DFT results

PET-MAD-S 1.6 (machine-learned potential) predicts that Zn4Sn3GeN8 in P1, No. 1 has an incompressibility of 154 GPa.
EAM (force field) predicts that CuAg3 in Pm-3m has an incompressibility of 119 GPa.
When Mg2GeO4 (Pnma) is measured, the bulk modulus is 124.6 GPa (powder, synchrotron XRD in a diamond-anvil cell). PET-OMat-S (machine-learned potential) predicts that Mg2GeO4 in Fddd, No. 70 has an incompressibility of 106 GPa.
GGA-PBEsol gives chalcopyrite ZnSiN2 an incompressibility of 211 GPa.
GGA-PBEsol predicts that MgBeZn2S4 in R3m, No. 160 has an incompressibility of 75 GPa.
MACE-MPA-0+D3(BJ) (machine-learned potential) predicts that H2InI3Br2 in P1, No. 1 has an incompressibility of 6 GPa.
GGA-PBEsol gives SnPbGe4 in Imm2, No. 44 an incompressibility of 51 GPa.
PET-OMat-S (machine-learned potential) predicts that SnPb5SiC in I-4, No. 82 has an incompressibility of 39 GPa.
MACE-MPA-0 (machine-learned potential) predicts that MgYGaGe2 in P3m1, No. 156 has an incompressibility of 55 GPa.
GGA-PBEsol predicts that ScLaSi2 in Amm2, No. 38 has an incompressibility of 82 GPa.
HSE predicts that Ag4Zn2InGa in Cmmm, No. 65 has an incompressibility of 78 GPa.
PET-OMAD-S (machine-learned potential) gives FeB-type HfSi an incompressibility of 144 GPa.